Computed values

At the LDA level, Au$_4$B [No. 166] shows a calculated band gap E$_g$ of 0.00 eV.
At the HSE06 level, dolomite-type CdMgC$_2$O$_6$ [No. 148] shows a calculated direct band gap of 6.531 eV.
According to PBEsol+D3, LaSnO$_2$Br [No. 107] has a calculated band gap E$_g$ of 2.29 eV.
At the r²SCAN level, V$_2$P (divanadium phosphide) [No. 62] shows a volume per atom of 12.6 Å³/atom.
At the HSE06 level, Na$_4$ZnP$_2$ [No. 166] (lattice fixed to that of Na$_4$ZnAs$_2$) shows a calculated band gap E$_g$ of 1.40 eV.
At the PET-OMat-S (machine-learned potential) level, Y$_6$AlN$_7$ [No. 139] shows a volume per atom of 14.1 Å³/atom.
At the optB88-vdW level, ε-iron (+3% strain applied along the [1$\bar{1}$00] axis) shows a volume per atom of 10.3 Å³/atom. Measurements on unstrained Fe (Im-3m) find a volume of 11.84 Å³/atom (diffraction).
At the TM level, NbCo$_2$Ir [No. 225] (lattice fixed to that of NbCo$_2$Al) shows a magnetic moment of 0.80 Bohr magnetons per atom.
At the PBEsol level, SrAlBr6 [Fm-3m] shows a formation enthalpy of -1.30 eV/atom.
At the PBEsol level, CsHBr$_2$ [No. 140] (under +2.25% shear between [110] and [001]) shows an energy difference ΔE with respect to the unstrained lattice of 0.264 meV per atom and a shear stress of 0.114 GPa.
According to LDA, MoFeCoGe [No. 216] has a formation enthalpy of -0.04 eV/atom.
According to r2SCAN+D4, C14H16Cl2N2O6 [P-1] has a volume per atom of 9.5 Å³/atom. When it is measured, the volume is 9.91 Å³/atom (180 K, diffraction).
At the r²SCAN level, Ti2CoPtSi2 [R3m] shows a formation enthalpy of -0.51 eV/atom.
At the r2SCAN+D3(BJ) level, Cd$_3$Bi$_2$S$_2$Cl$_8$ [No. 12] shows a volumetric mass density of 4.697 g/cm³, a mean nearest-neighbor separation of 2.601 angstrom, an a-axis length of 12.94 angstrom, a unit-cell parameter b of 7.573 angstrom, a cell parameter along the c axis of 9.079 angstrom and a lattice angle β of the conventional cell of 118.8 deg.
At the PBEsol level, Zr$_4$NiGaN$_2$ [No. 187] (lattice fixed to that of Ti$_4$NiGaN$_2$) shows a mean density of states in a window of roughly ±0.2 eV centred on E$_F$ of 0.544 states/eV per atom.
According to r²SCAN, La4In5Te13 [Pbam] has a volume per atom of 33.8 Å³/atom.